Simulation summary

According to r2SCAN, L12-ordered CuAu3(111) (film thickness 9.2 Å) (remark: doubtful) has an electronic DOS in a window of about ±0.2 eV centered on the Fermi energy of 0.288 states/eV per atom.

According to PBE+U, Li2MnFeAs2O8 (space group Pmc2_1) (remark: not the ground state) has a largest local spin magnetic moment μ_spin of 4.696 μ_B.

At the PBE level, Hf2Pd(110) (space group I4/mmm) (film thickness 9.2 Å) shows an electronic DOS in a window of about ±0.2 eV centered on the Fermi energy of 0.811 states/eV per atom.

At the PBEsol level, ordered Al1.25In0.75O3 (space group P1) (remark: doubtful) shows a reciprocal of the direction-averaged inverse hole effective mass of 4.802 m_e.

According to optB88-vdW, Li9Bi2Sb(001) (space group Immm) (film thickness 21.0 Å) has an E_vac − E_CBM of 3.54 eV.

At the r2SCAN level, PdNiGaAs(010) (space group Pmn2_1) (film thickness 5.6 Å) shows a work function φ of 5.06 eV.

At the HSEsol level, a sheet of MoSeTe (space group Pmn21) (1 layer) (remark: doubtful) shows an ionization energy of 5.35 eV.

At the r2SCAN level, tetragonal SiS2(110) (space group I-42d) (film thickness 11.7 Å) shows a surface energy γ of 0.67 J m⁻².

At the PBE level, InB5N6 (space group P31m) (remark: doubtful: it includes the strain energy of another functional's geometry) shows a mixing energy relative to InN and BN in the P63mc structure of 297.3 meV atom⁻¹.

According to HSE03, cubic CsPbBr3 (space group Pm-3m) has a calculated E_g of 2.26 eV.

According to PBE, ordered Ge0.25Si0.75O2 (space group Immm) has a V/N of 8.5 Å³/atom.

According to HSE06, Mg2ZnO3 (space group Immm) has a calculated E_g of 4.47 eV.

According to r2SCAN, rutile RuO2(001) (film thickness 6.2 Å) has a surface energy γ of 1.98 J m⁻².

According to SCAN, dhcp Al(0001) (space group P6_3/mmc) (film thickness 16.5 Å) has a work function φ of 4.09 eV. When Al (Fm-3m) is measured, the work function is 4.25 eV (approximate value).

At the PET-OMat-S (machine-learned potential) level, Hf2Nb4B2C3 (space group C2) shows a V/N of 13.2 Å³/atom.

At the optB88-vdW level, ordered Sc0.5In0.5N (space group C2/m) (remark: doubtful: it includes the strain energy of another functional's geometry) shows an enthalpy of formation of -0.95 eV per atom.

According to RPBE, Ga substituting for Sn in a sheet of SnSb2Te4 (1 in 4) has a work function φ of 4.69 eV.

According to r2SCAN, ScGaAl2P4 (space group Pm) has a ρ of 2.793 g/cm^3, a mean nearest-neighbor separation of 2.387 Å, a lattice parameter along the a axis of 6.387 Å, a cell parameter along the b axis of 3.915 Å, a length of lattice vector c of 13.91 Å and a β (conventional cell) of 90.10 deg.

At the rev-vdW-DF2 level, a two-dimensional (2D) nanosheet of ordered InSe0.5S0.5 (space group R3m) (2-layer-thick film) shows an ionization energy of 5.91 eV.

At the r2SCAN level, the (100) surface of InBiGaAlSb4 (space group I-4) (15.9 Å film) (remark: doubtful: the gap is so narrow that the bands may be crossed or inverted) shows a calculated minimum direct band gap of 0.030 eV.

According to r2SCAN, TiTaAl4(010) (space group Amm2) (film thickness 5.9 Å) has a calculated E_g of 0.00 eV.

At the r²SCANh level, Sb incorporated on the Te sublattice (site 1 of 2) in W4S3Se3Te2 (space group P3m1) (1 in every 6 substituted) (remark: doubtful) shows a net magnetic moment of the simulation cell (spin only) of 0.996 μ_B.

According to HSE06@PBE, a sheet of ZrS2 (space group P63mc) (1 layer) has a calculated minimum direct band gap of 2.876 eV.

At the MACE-MPA-0 (machine-learned potential) level, ordered InP0.5Sb0.5 (space group R-3m) shows a bulk modulus B of 55 GPa.

According to r2SCAN, Ag4SeTe (space group Pc) has a lattice parameter along the a axis of 7.807 Å, a cell parameter along the b axis of 4.458 Å, a length of lattice vector c of 8.967 Å, a ρ of 8.095 g/cm^3, a mean nearest-neighbor separation of 2.760 Å and a β (conventional cell) of 123.0 deg.

At the EAM (force field) level, FeCoPtNi (space group P4mm) shows a bulk modulus B of 174 GPa.

At the r2SCAN level, a two-dimensional (2D) nanosheet of ScSbSe2Te (space group R3m) (2-layer-thick film) (remark: doubtful) shows an ionization energy of 5.89 eV.

At the PBE level, BAs (space group I-4m2) (under -0.8% of biaxial strain in the (001) plane) shows a calculated largest eigenvalue gap in the neighborhood of the Fermi level of 1.118 eV and a calculated E_LUMO − E_HOMO of 1.118 eV. In the lab, unstrained BAs (zincblende, F-43m) shows a band gap of 1.83 eV (single crystal, UV-Vis transmission).

According to PBEsol, rock-salt ScN(110) (space group Fm-3m) (film thickness 11.1 Å) has a calculated E_g of 0.00 eV. As measured, bulk ScN (Fm-3m) has a band gap of 0.9 eV.

According to PBEsol, ordered PbS0.5Se0.5(11-20) (space group R-3m) (film thickness 4.2 Å) has a calculated E_g of 1.61 eV. As measured, bulk PbS0.5Se0.5 (alloy, Fm-3m) has a band gap of 0.33 eV (300 K).

According to r²SCAN+D3(BJ), In substituting for Sn (site 1 of 2) in Sn2GeSiO8 (space group Imm2) (1 in 8) has a ΔE_sub of 2.47 eV.

At the PBE level, HfZrSi2O8 (space group I-4) shows a V/N of 10.0 Å³/atom.